Compound	Symmetry	Case	experiment	Functional	Result
CrCo2	Cm	-	-	PBEsol	cell length a 8.971 Å; lattice constant b 2.447 Å; unit cell dimension c 5.797 Å; density 9.148 g/cm³; average distance from each atom to its closest neighbor 2.417 Å; interaxial angle β in the conventional cell 104.3 °
alpha-Mg2C3	-	at 12 gigapascals	Mg2C3 (Pnnm): a = 5.279 Å (powder X-ray diffraction, on the paper's own axes); Mg2C3 (Pnnm) at ambient pressure: density = 2.204 g/cm³ (X-ray)	HSE06	cell length a 5.159 Å; lattice constant b 6.172 Å; unit cell dimension c 3.546 Å; density 2.490 g/cm³; average distance from each atom to its closest neighbor 1.634 Å; smallest first-neighbour distance of carbon 1.308 Å
Mn3Sn2Se2	R-3m, rhombohedral	ferromagnetic order	-	PBEsol	cell length a 5.390 Å; unit cell dimension c 14.08 Å; density 7.877 g/cm³; average distance from each atom to its closest neighbor 2.447 Å
Sr2Sn2Bi	Cmmm, orthorhombic	-	-	r2SCAN	cell length a 4.550 Å; lattice constant b 16.02 Å; unit cell dimension c 4.636 Å; density 6.111 g/cm³; average distance from each atom to its closest neighbor 3.153 Å
Y2NiPdAs2	Pmc21, orthorhombic	uniaxial strain ε = -0.8% along [010]	-	r2SCAN	cell length a 4.161 Å; lattice constant b 7.178 Å; unit cell dimension c 7.670 Å; density 7.144 g/cm³; average distance from each atom to its closest neighbor 2.571 Å; smallest first-neighbour distance of nickel 2.316 Å
MgCd3SSe3	P3m1, trigonal	biaxial ε_∥ = -1.5%, (0001) plane	-	HSE06	cell length a 4.207 Å; unit cell dimension c 14.08 Å; density 4.851 g/cm³; average distance from each atom to its closest neighbor 2.577 Å; smallest first-neighbour distance of sulfur 2.545 Å; longest S–X distance (X = first-shell neighbor) 2.563 Å
C10HgMn2O10	P-1, triclinic	biaxial ε_∥ = +3%, (010) plane	C10HgMn2O10 (P-1): a = 6.325 Å (single crystal, single-crystal X-ray diffraction, on the paper's own axes)	r2SCAN+rVV10	cell length a 6.271 Å; lattice constant b 6.047 Å; unit cell dimension c 9.522 Å; density 2.783 g/cm³; average distance from each atom to its closest neighbor 1.268 Å; smallest first-neighbour distance of oxygen 1.144 Å
Ti3Fe2Pd	P4/mmm	+3% biaxial strain in the (001) plane	-	r2SCAN	cell length a 2.978 Å; unit cell dimension c 9.482 Å; density 7.143 g/cm³; average distance from each atom to its closest neighbor 2.597 Å; smallest first-neighbour distance of palladium 2.772 Å; longest Pd–X distance (X = first-shell neighbor) 2.978 Å
Ni2SiGe	Fm-3m, cubic	at 12 gigapascals	-	r2SCAN	cell length a 5.624 Å; density 8.146 g/cm³; average distance from each atom to its closest neighbor 2.435 Å
GeSe2	P41212, tetragonal	-	GeSe2 (amorphous): density = 4.22 g/cm³	r2SCAN+rVV10	cell length a 6.166 Å; unit cell dimension c 8.427 Å; density 4.780 g/cm³; average distance from each atom to its closest neighbor 2.354 Å; shortest distance between germanium and a neighbouring atom 2.354 Å
stibnite Sb2S3	Pnma	+0.75% uniaxial strain along [001]	Sb2S3 (Pnma): a = 11.311, b = 3.839, c = 11.223 Å (diffraction, on the paper's own axes); unstrained Sb2S3 (orthorhombic, Pnma): density = 4.6 g/cm³	r2SCAN+D3(BJ)	cell length a 11.41 Å; lattice constant b 3.829 Å; unit cell dimension c 11.24 Å; density 4.594 g/cm³; average distance from each atom to its closest neighbor 2.504 Å; smallest first-neighbour distance of antimony 2.467 Å
Sr3Ga2O6	I4/mmm, tetragonal	-	-	r2SCAN	cell length a 3.859 Å; unit cell dimension c 20.22 Å; density 5.494 g/cm³; average distance from each atom to its closest neighbor 2.079 Å
SmAsO4	I41/a, tetragonal	biaxial ε_∥ = -0.8%, (001) plane	-	PBEsol	cell length a 5.040 Å; unit cell dimension c 11.38 Å; density 6.643 g/cm³; average distance from each atom to its closest neighbor 1.819 Å; smallest first-neighbour distance of oxygen 1.706 Å; longest O–X distance (X = first-shell neighbor) 1.706 Å
wurtzite AlSb	-	-	AlSb (F-43m): density = 4.28 g/cm³	r2SCAN	cell length a 4.359 Å; unit cell dimension c 7.184 Å; density 4.179 g/cm³; average distance from each atom to its closest neighbor 2.675 Å
MnIrCoSn	F-43m	-	-	PBEsol	cell length a 6.108 Å; density 12.38 g/cm³; average distance from each atom to its closest neighbor 2.645 Å; smallest first-neighbour distance of manganese 2.645 Å; longest Mn–X distance (X = first-shell neighbor) 2.645 Å
Cu2CoS3	Pmmn, orthorhombic	-	-	r2SCAN	cell length a 3.743 Å; lattice constant b 11.22 Å; unit cell dimension c 5.108 Å; density 4.369 g/cm³; average distance from each atom to its closest neighbor 2.148 Å; smallest first-neighbour distance of copper 2.230 Å
LaTi2B2	I4/mmm	-	-	r2SCAN	cell length a 3.935 Å; unit cell dimension c 11.12 Å; density 4.944 g/cm³; average distance from each atom to its closest neighbor 2.473 Å
Mn5Co6Ge	Immm, orthorhombic	uniaxial strain ε = -2% along [001]	-	PBEsol	cell length a 3.978 Å; lattice constant b 5.702 Å; unit cell dimension c 11.71 Å; density 8.760 g/cm³; average distance from each atom to its closest neighbor 2.409 Å; smallest first-neighbour distance of cobalt 2.405 Å
InCuAl2O4	P-6m2, hexagonal	uniaxial strain ε = -1.5% along [11-20]	-	PBEsol	cell length a 2.878 Å; unit cell dimension c 12.09 Å; density 5.726 g/cm³; average distance from each atom to its closest neighbor 1.932 Å; smallest first-neighbour distance of aluminum 1.907 Å; longest Al–X distance (X = first-shell neighbor) 1.933 Å
Pb3Ti2O5F4	I4/mmm, tetragonal	at 16 gigapascals	-	r2SCAN	cell length a 3.824 Å; unit cell dimension c 22.22 Å; density 8.926 g/cm³; average distance from each atom to its closest neighbor 2.112 Å; smallest first-neighbour distance of oxygen 1.896 Å; longest O–X distance (X = first-shell neighbor) 1.913 Å
Zr4Ti4CuAg3	I4mm, tetragonal	-	-	r2SCAN	cell length a 4.917 Å; unit cell dimension c 18.56 Å; density 6.985 g/cm³; average distance from each atom to its closest neighbor 2.823 Å
La3NbO7	Pnma	+2.4% biaxial strain in the (100) plane	La3NbO7 (Pnma): a = 7.747, b = 11.149, c = 7.611 Å (diffraction, on the paper's own axes)	r2SCAN	cell length a 7.632 Å; lattice constant b 11.44 Å; unit cell dimension c 7.869 Å; density 6.010 g/cm³; average distance from each atom to its closest neighbor 2.180 Å; smallest first-neighbour distance of oxygen 1.929 Å
CoNi8	I4/mmm, tetragonal	-	-	PBEsol	cell length a 7.346 Å; unit cell dimension c 3.463 Å; density 9.390 g/cm³; average distance from each atom to its closest neighbor 2.435 Å
Sc2STe2	R-3m, rhombohedral	biaxial ε_∥ = +1.6%, (0001) plane	-	r2SCAN+rVV10	cell length a 3.990 Å; unit cell dimension c 29.15 Å; density 4.677 g/cm³; average distance from each atom to its closest neighbor 2.804 Å; smallest first-neighbour distance of sulfur 2.791 Å; longest S–X distance (X = first-shell neighbor) 2.791 Å
ZrGeSiN4	Imma	-0.5% biaxial strain in the (001) plane	-	r2SCAN	cell length a 5.925 Å; lattice constant b 5.942 Å; unit cell dimension c 8.487 Å; density 5.512 g/cm³; average distance from each atom to its closest neighbor 1.880 Å; smallest first-neighbour distance of nitrogen 1.744 Å
Mn5Fe	Cm, monoclinic	biaxial ε_∥ = +1.6%, (100) plane	-	r2SCAN	cell length a 8.876 Å; lattice constant b 2.489 Å; unit cell dimension c 5.905 Å; density 8.719 g/cm³; ε_⊥ (normal to the (100) plane) -1.373 %
ZrSe3	P21/m, monoclinic	-	a = 5.411, b = 3.749, c = 9.44 Å (on the paper's own axes)	r2SCAN+D3(BJ)	cell length a 5.426 Å; lattice constant b 3.759 Å; unit cell dimension c 9.476 Å; density 5.686 g/cm³; average distance from each atom to its closest neighbor 2.540 Å; interaxial angle β in the conventional cell 97.46 °
Cd2Hg3Te5	I-4m2, tetragonal	-	-	PBEsol	cell length a 4.620 Å; unit cell dimension c 32.31 Å; density 7.053 g/cm³; average distance from each atom to its closest neighbor 2.817 Å
TaSi3C4	Amm2	at 12 GPa	-	r2SCAN	cell length a 3.097 Å; lattice constant b 6.304 Å; unit cell dimension c 8.859 Å; density 6.015 g/cm³; average distance from each atom to its closest neighbor 1.887 Å; smallest first-neighbour distance of silicon 1.858 Å
MgVO3	Cmcm, orthorhombic	-	-	r2SCAN	cell length a 5.247 Å; lattice constant b 10.11 Å; unit cell dimension c 5.225 Å; density 2.953 g/cm³; average distance from each atom to its closest neighbor 1.827 Å; smallest first-neighbour distance of oxygen 1.657 Å
NiAu5In4	C2/m	-	-	r2SCAN	cell length a 18.78 Å; lattice constant b 4.030 Å; unit cell dimension c 5.457 Å; density 12.24 g/cm³; average distance from each atom to its closest neighbor 2.689 Å; interaxial angle β in the conventional cell 99.25 °
AgSn	P6/mmm, hexagonal	-	-	r2SCAN	cell length a 5.801 Å; unit cell dimension c 4.929 Å; density 7.858 g/cm³; average distance from each atom to its closest neighbor 2.927 Å